Computed values

revPBE predicts that cuprite (copper(I) oxide) (remark: without LO-TO splitting) has a highest phonon wavenumber at q = 0 (without LO–TO splitting) of 588 cm-1. In experiments on it, the highest zone-centre phonon is 605 cm⁻¹ (cuprite, single crystal, infrared reflectance with Kramers-Kronig transformation).
r²SCAN+rVV10 gives NaCl-type zinc sulphide (remark: doubtful: it includes the strain energy of another functional's geometry) an E_form of -0.73 eV atom⁻¹. When ZnS (sphalerite, F-43m) is measured, the formation enthalpy is -204.1 kJ/mol (298.15 K).
DFT (PBEsol) predicts that wurtzite magnesium sulfide has a calculated smallest valence-to-conduction band gap at the same k-point of 3.216 eV.
DFT (PBEsol) gives Ba₂O₆RuTi (space group #225) (initial structure: I4/m) (remark: doubtful: it includes the strain energy of another functional's geometry) an E_form of -2.55 eV atom⁻¹.
GW (G0W0 from PBE) gives ordered In₀.₅Al₀.₅Sb (space group #156) (uniaxial strain ∥ [112̄0]: +1.5%) a calculated electronic band gap of 0.82 eV.
revPBE+D3 gives Ba2CdSnH8 (space group P4mm) (-3% biaxial strain in the (001) plane) a calculated electronic band gap of 0.00 eV.
MACE-MPA-0 (machine-learned potential) gives Hf5Ti3N8 (space group C2/m) a shear modulus (VRH average) of 134.9 GPa, a Hill Young's modulus EH of 345.4 GPa, a Poisson's ratio νH in the Hill approximation of 0.280, a longitudinal sound velocity vl (polycrystalline) of 6.380 km/s, a polycrystalline shear wave velocity of 3.525 km/s and a ΘD (elastic) of 526.2 K.
DFT (PBEsol) predicts that ordered ZnS₀.₅Se₀.₅ (space group #160) has an electron effective mass m* of 0.13 mₑ.
DFT (PBE) gives CsAlH4 (space group I-4m2) an E_form of -0.19 eV atom⁻¹. In experiments on CsAlH4 (phase not stated), the formation enthalpy is -165 kJ/mol (298 K).
SevenNet-l3i5 (machine-learned potential) gives ordered Sn₂.₅Si₀.₅Pb₂ (space group #160) (remark: doubtful: it relaxed to a cell whose proportions differ from the given one's by over 8%) an E_form of 0.15 eV atom⁻¹.
DFT (PBE) gives In₃NP₂ (space group #156) a crystallographic density Dx of 5.095 g/cm^3, an average nearest-neighbour interatomic distance of 2.384 Å, a unit cell dimension a of 4.004 Å, a c-axis lattice parameter of 9.869 Å and an average distance from the In site to the atoms in its nearest-neighbour shell of 2.444 Å.
AM05 gives tantala (Ta₂O₅) (space group #139) (at 5 GPa) a calculated smallest valence-to-conduction band gap at the same k-point of 1.690 eV. In the lab, Ta2O5 (Amm2) at ambient pressure shows a band gap of 4.0 eV (powder, diffuse reflectance).
DFT (PBEsol) gives Ag₂AlCu (space group #156) (uniaxial strain ∥ [112̄0]: -1.6%) a unit cell dimension a of 2.834 Å, a c-axis lattice parameter of 8.696 Å, a crystallographic density Dx of 8.509 g/cm^3, an average nearest-neighbour interatomic distance of 2.619 Å, a d_min(Cu–first shell) of 2.519 Å and a first-shell Cu bond distance (max.) of 2.834 Å.
DFT (LDA) gives Pb3Ge5 (space group C222) a DOS within ~0.2 eV of EF of 0.483 states/eV per atom.
MACE-MPA-0 (machine-learned potential) predicts that rock salt titanium carbide (space group #225) has a mean atomic volume of 10.2 Å3/atom. When TiC (Fm-3m) is measured, the volume is 10.13 Å³/atom (diffraction).
DFT (r2SCAN) predicts that CrCu₂O₄Zn (space group #20) has a calculated band gap on the k-point mesh, which may exceed the true gap (0 if below 0.1 eV) of 0.80 eV.